DFT results

We ran r²SCAN on the (001) surface of Sc3Au2Ga4 (C2/m) (ending in Ga over Sc) and found that its vacuum work function is 4.14 eV.

We ran r²SCAN on the (100) surface of LaPd2Ga2 (P4/nmm) (ending in LaPd2Ga2 over LaPd2Ga2) and found that its vacuum work function is 3.91 eV.

We ran r²SCAN on the (100) surface of L12 TiPt3 (Pm-3m) (ending in TiPt over 2 Pt) and found that its vacuum work function is 4.91 eV. In the lab, TiPt3 (Pm-3m) shows a work function of 5.02 eV (single crystal, (111) face, ultraviolet photoelectron spectroscopy).

When a (001)-oriented surface of orthorhombic NbRu2Y2 (Immm) (top layer Y, then NbRu2) is calculated with r²SCAN, the vacuum work function is 2.30 eV.

We ran r²SCAN on a (10-10)-oriented surface of trigonal CNbTa (P3m1) (top layer Nb, then C) and found that its vacuum work function is 3.23 eV.

We ran r²SCAN on the (001) surface of Y3ZnAl2 (P4/mmm) (ending in Zn over Y) and found that its vacuum work function is 4.25 eV.

We ran r²SCAN on the (001) surface of TbRh2Si2 (I4/mmm) (ending in Tb over Si) and found that its vacuum work function is 2.75 eV.

When a (001)-oriented surface of orthorhombic GeV5 (Cmmm) (top layer 3 V, then V2Ge) is calculated with r²SCAN, the vacuum work function is 4.22 eV.

We ran r²SCAN on the (111) surface of HoPt2 (Fd-3m) (ending in half a plane of Ho over 3 Pt) and found that its vacuum work function is 3.24 eV.

We ran r²SCAN on a (111)-oriented surface of orthorhombic Ca2Pd2Si (Fdd2) (top layer CaPd, then Ca) and found that its vacuum work function is 2.97 eV.

We ran r²SCAN on a (001)-oriented surface of Magnéli phase tetravanadium heptoxide (top layer O, then V) and found that its vacuum work function is 5.53 eV.

When the (110) surface of Zr2Ir6B (Fm-3m) (ending in 2 Ir over Zr2Ir2B) is calculated with r²SCAN, the vacuum work function is 4.50 eV.

When a (001)-oriented surface of tetragonal CaGe2Ru2 (I4/mmm) (top layer half a plane of Ca, then Ge) is calculated with r²SCAN, the vacuum work function is 2.51 eV.

We ran r²SCAN on a (111)-oriented surface of cubic Laves phase terbium dialuminide (top layer 3 Al, then Tb) and found that its vacuum work function is 4.45 eV.

We ran r²SCAN on a (001)-oriented surface of tetragonal CoLaSb2 (P4/nmm) (top layer La, then Sb) and found that its vacuum work function is 2.29 eV.

When a (10-11)-oriented surface of rhombohedral Cr3Cu2GeS8 (R-3m) (top layer Cr, then Cu) is calculated with r²SCAN, the vacuum work function is 3.60 eV.

We ran r²SCAN on a (100)-oriented surface of orthorhombic CrNiP (Pnma) (top layer Cr, then Ni) and found that its vacuum work function is 3.97 eV.

When a (100)-oriented surface of orthorhombic AlHo2 (Pnma) (top layer Ho, then Al) is calculated with r²SCAN, the vacuum work function is 3.44 eV.

When the (10-11) surface of SrAl2H2 (P-3m1) (ending in Al over Sr) is calculated with r²SCAN, the vacuum work function is 3.45 eV.

When a (10-11)-oriented surface of hcp ruthenium (top layer Ru, then Ru) is calculated with r²SCAN, the vacuum work function is 4.95 eV. Measurements on Ru (P63/mmc) find a work function of 4.52 eV (mean of literature values, surface cleanliness less certain).

When the (001) surface of ScMn2Ga5 (I4/mmm) (ending in ScGa over 2 Ga) is calculated with r²SCAN, the vacuum work function is 3.49 eV.

We ran r²SCAN on the (010) surface of YAl (Cmcm) (ending in Y over Al) and found that its vacuum work function is 3.07 eV.

When a (101)-oriented surface of tetragonal AgNSc3 (I4/mcm) (top layer half a plane of ScAg, then Sc) is calculated with r²SCAN, the vacuum work function is 3.15 eV.

We ran r²SCAN on a (001)-oriented surface of orthorhombic Al9La2Rh3 (Cmcm) (top layer 2 Al, then Al) and found that its vacuum work function is 4.41 eV.

We ran r²SCAN on a (100)-oriented surface of cubic CoIrMgTa (F-43m) (top layer CoIr, then MgTa) and found that its vacuum work function is 4.40 eV.

When the (111) surface of MoZn7 (Fm-3m) (ending in MoZn3 over 4 Zn) is calculated with r²SCAN, the vacuum work function is 4.52 eV.

When a (001)-oriented surface of AlB6Cr4 MAB phase (top layer AlB6, then 4 Cr) is calculated with r²SCAN, the vacuum work function is 5.29 eV.

When a (130)-oriented surface of orthorhombic IrSZr3 (Cmcm) (top layer ZrIr, then 2 Zr) is calculated with r²SCAN, the vacuum work function is 3.91 eV.

We ran r²SCAN on the (110) surface of Cr5Si3 (I4/mcm) (ending in half a plane of Si over 2 Cr) and found that its vacuum work function is 4.84 eV.

When a (031)-oriented surface of orthorhombic Ba8Pt5 (Amm2) (top layer half a plane of Ba, then Ba and Ba) is calculated with r²SCAN, the vacuum work function is 2.41 eV.

When the (110) surface of Ti6Ru7Al16 (Fm-3m) (ending in 2 Al over 2 Ti, 2 Al and 4 Ru) is calculated with r²SCAN, the vacuum work function is 4.33 eV.

When a (110)-oriented surface of orthorhombic Ba5MoO15Ti4 (Cmmm) (top layer BaO, then TiO2, BaO and MoO2) is calculated with r²SCAN, the vacuum work function is 2.69 eV.